Task: estimate the DFT (r2SCAN) result for the Cr4N (010) surface (Fdd2, #43) (film 9.2 angstroms in thickness).
Answer: density of states within about 0.2 eV of the Fermi level 0.874 states/eV per atom

Experiment gives PtS2 (P-3m1) a band gap of 0.7 eV (powder, quoted from Hulliger).
Q: What does rVV10 give for 1T-platinum disulfide?
A: The computed band gap is 0.58 eV.